| Crystal | Symmetry | Functional | Result | experimental value |
|---|---|---|---|---|
| Ga2AlSe3Br2 | P-3m1 | r²SCAN+D4 | net spin moment 0.0 μB/atom | - |
| LaPtSi | P-6m2 | linear response in PBEsol | electron-phonon coupling parameter λel-ph 1.16 | LaPtSi (I41md): electron–phonon coupling constant = 0.56 (polycrystal, by McMillan's formula, McMillan formula from Tc and Debye temperature) |
| rhombohedral SrAsH | R3m | HSE06 hybrid DFT | theoretical Eg^dir 2.43 eV | - |
| orthorhombic SrLuScO4 | Cmc21 | r2SCAN meta-GGA | V/N 13 A^3/atom | - |
| triclinic K2Be2O3 | P-1 | r2SCAN meta-GGA | heat of formation -2.2 eV atom⁻¹ | - |
| orthorhombic K2P3 | Fmmm | r²SCAN+rVV10 | heat of formation -0.6 eV atom⁻¹ | - |
| CaIrO3-type Al2O3 | - | HSE06 hybrid DFT | V/N 8 A^3/atom | Al2O3 (R-3c): volume = 8.47 Å³/atom (diffraction) |
| trigonal CaSnAsBr3 | P3m1 | r²SCAN+rVV10 | V/N 32 A^3/atom | - |
| orthorhombic SrRh2O4 | Pmmn | r2SCAN meta-GGA | density ρ 6.40 g/cc; energy above the convex hull of competing phases 54 meV atom⁻¹; cohesive energy 4.98 eV atom⁻¹ | - |
| tetragonal Li2BaSiSe4 | I-42m | time-dependent LDA | position of the main maximum of −Im(1/ε) in TD-DFT 17.7 eV | - |
| NiP2 | Pnma | r2SCAN meta-GGA | density ρ 4.49 g/cc; energy above the convex hull of competing phases 62 meV atom⁻¹; cohesive energy 4.18 eV atom⁻¹; electronic density of states at the Fermi level N(EF) 0.05 per eV per atom | NiP2 (C2/c): density = 4.62 g/cm³ |
| CaNbN2 | R-3m | anisotropic Eliashberg theory in PBEsol | Tc (aniso. Eliashberg) 20.2 K | - |